DFT results

ZrNbN2 [R-3m]; DFT-r2SCAN; heat of formation: -1.54 eV/atom
Pt$_3$P$_7$ [P2$_1$/c, #14]; r²SCAN+rVV10; heat of formation: -0.68 eV/atom
Hf3VPd4Sn4 [P-43m]; DFT-r2SCAN; heat of formation: -0.61 eV/atom
Cu$_5$MnO$_4$ [C2/m, #12]; r²SCAN+U; heat of formation: -0.89 eV/atom
YIF8 [P21]; r²SCAN+rVV10; heat of formation: -2.78 eV/atom
Cu$_2$CrO$_5$ [C2/c, #15]; r²SCAN+U; heat of formation: -1.18 eV/atom
In$_3$MoO$_6$ [Ia$\bar{3}$, #206]; r²SCAN+U; heat of formation: -1.95 eV/atom
Na$_6$NiO$_4$ [Cmc2$_1$, #36]; r²SCAN+U; heat of formation: -1.36 eV/atom
Mo$_2$SiO$_5$ [P6$_3$/mmc, #194]; DFT-r2SCAN; heat of formation: -1.90 eV/atom
Mg$_9$N$_2$Te$_6$ [Fm$\bar{3}$m, #225]; r²SCAN+rVV10; heat of formation: -0.96 eV/atom
TiNi$_6$Si [Fm$\bar{3}$m, #225]; DFT-r2SCAN; heat of formation: -0.40 eV/atom
TiGeMoO$_6$ [P4$_2$nm, #102]; r²SCAN+U; heat of formation: -2.39 eV/atom
ZrCo$_2$Ag [P$\bar{1}$, #2]; DFT-r2SCAN; heat of formation: -0.12 eV/atom
ScNiAg$_3$Bi$_3$ [Amm2, #38]; r²SCAN+rVV10; heat of formation: -0.22 eV/atom
ScGeNbO$_6$ [P$\bar{3}$1m, #162]; DFT-r2SCAN; heat of formation: -2.73 eV/atom
W$_2$ReOs$_2$C [P$\bar{6}$m2, #187]; DFT-r2SCAN; heat of formation: -0.03 eV/atom
Zn$_3$(PO$_4$)$_2$ [P$\bar{1}$, #2]; DFT-r2SCAN; heat of formation: -2.12 eV/atom [experiment: Zn3(PO4)2 (phase not stated): formation enthalpy = -2.306 eV/atom (298 K)]
In$_2$VAsSe$_6$ [Imma, #74]; r²SCAN+rVV10; heat of formation: -0.57 eV/atom
Ba$_2$NiAlN$_3$ [Pca2$_1$, #29]; r²SCAN+rVV10; heat of formation: -0.92 eV/atom
BaCuO$_2$ [Pnma, #62]; DFT-HSE06; heat of formation: -1.68 eV/atom
MgZnS2 [I-42d]; r²SCAN+rVV10; heat of formation: -1.29 eV/atom
Al$_3$Si [P2$_1$/m, #11]; DFT-r2SCAN; heat of formation: 0.12 eV/atom
InZr$_3$N$_5$ [C2/m, #12]; DFT-r2SCAN; heat of formation: -1.36 eV/atom
ScCrF$_5$ [P$\bar{1}$, #2]; r²SCAN+U; heat of formation: -3.58 eV/atom
Ag$_2$PaSbO$_6$ [R3, #146]; DFT-r2SCAN; heat of formation: -1.82 eV/atom
HfMnNiZn$_2$Ge$_4$ [Cmcm, #63]; DFT-r2SCAN; heat of formation: -0.23 eV/atom
Y3ThH6 [R-3m]; r²SCANh; heat of formation: -0.70 eV/atom
Ti$_2$RuO$_6$ [Pmn2$_1$, #31]; r²SCAN+U; heat of formation: -2.60 eV/atom
SrSn$_3$ [P$\bar{3}$m1, #164], no spin; r²SCAN+rVV10; heat of formation: -0.44 eV/atom
Mn$_5$PtAs$_2$ [C2, #5]; r²SCAN+rVV10; heat of formation: -0.36 eV/atom
mackinawite (FeS) [P4/nmm, #129]; BEEF-vdW; heat of formation: -0.44 eV/atom [experiment: FeS (P-62c): formation enthalpy = -101.4 kJ/mol (powder, oxide melt solution calorimetry)]
BaYCuO$_3$ [C2/c, #15]; DFT-r2SCAN; heat of formation: -2.64 eV/atom